Calculated properties

Compound, Space group, System, Functional, Cell volume per atom [A^3/atom], expt.
VHfCa2O6, P4/mmm, -, DFT (PBEsol), 12.2, -
Ga5In2P7, R3m, -, PET-OMat-S (machine-learned potential), 22.4, -
In2Ti4CO, P-3m1, -, MACE-MPA-0 (machine-learned potential), 14.9, -
Ag2Ta, I4/mmm, external pressure of 9 GPa, PET-OMat-S (machine-learned potential), 16.6, -
Al3Cu, I4/mmm, -, BLYP, 15.9, -
IrMn3, P63/mmc, -, PET-OMAD-S (machine-learned potential), 11.2, -
scandium aluminate (ScAlO3), R3c, "ε_[0001] = -2.4%, uniaxial", rigid-ion Morse (force field), 9.9, "unstrained ScAlO3 (Pnma): volume 9.30 Å³/atom (283 K, diffraction)"
Th2N2BrCl, P21/m, -3% biaxial strain in the (001) plane, MACE-MPA-0 (machine-learned potential), 19.9, -
cubic Laves phase Cu2Mg, -, external pressure of 20 GPa, DFT (PBE), 12.6, Cu2Mg (Fd-3m) at ambient pressure: volume 14.42 Å³/atom (diffraction)
NbS2Cl2, C2/m, -, r2SCAN+D3(BJ), 21.5, volume 21.90 Å³/atom (diffraction)
iron (Fe), I4/mmm, -, DFT (PBE), 10.8, "Fe (Im-3m): volume 11.78 Å³/atom (298 K, diffraction)"
orthorhombic tridymite (silica), C2221, -, DFT (PBE), 15.7, volume 15.08 Å³/atom (diffraction)
ordered Ge0.25Si0.75O2, C2, -, DFT (r2SCAN), 14.4, -
GeBi2I2, R-3m, under biaxial strain of +2.4% in the (0001) plane, r2SCAN+rVV10, 35.1, -
BaLuPI2, P-6m2, external pressure of 6 GPa, r2SCAN+rVV10, 36.0, -
FeB-type NiY, -, -, SevenNet-0 (machine-learned potential), 20.2, volume 20.34 Å³/atom (diffraction)